{"formula": "AlCuO5Sc2", "sg": "P3m1", "xc": "HSE06", "computed lowest direct bandgap [eV]": 1.460}
{"formula": "HgIInTe", "sg": "P3m1", "case": "(0001) biaxial strain, ε = -0.8%", "xc": "DD-RSH-CAM", "computed lowest direct bandgap [eV]": 1.874}
{"formula": "C2H2N2S", "sg": "Pnma", "xc": "r2SCAN+rVV10", "computed lowest direct bandgap [eV]": 2.406}
{"formula": "Pb2CdSnTe4", "sg": "R-3m", "xc": "HISS", "computed lowest direct bandgap [eV]": 1.021, "directionally averaged hole effective mass (harmonic mean) [m0]": 0.209}
{"formula": "silicon dioxide", "sg": "P2_1/c", "case": "(001) biaxial strain, ε = -2%", "xc": "PBEsol0", "computed lowest direct bandgap [eV]": 8.285, "measured": "unstrained SiO2 (P42/mnm): optical gap 8.75 eV (single crystal, 290 K, optical absorption threshold)"}
{"formula": "MgIn2Te4", "sg": "Ama2", "xc": "AM05", "computed lowest direct bandgap [eV]": 0.543}
{"formula": "C4H8N2S2", "sg": "C2/c", "xc": "rev-vdW-DF2", "computed lowest direct bandgap [eV]": 3.680}
{"formula": "Cu2F12Mg", "sg": "P-4m2", "case": "pressurized to 1 GPa", "xc": "rev-vdW-DF2", "computed lowest direct bandgap [eV]": 0.290}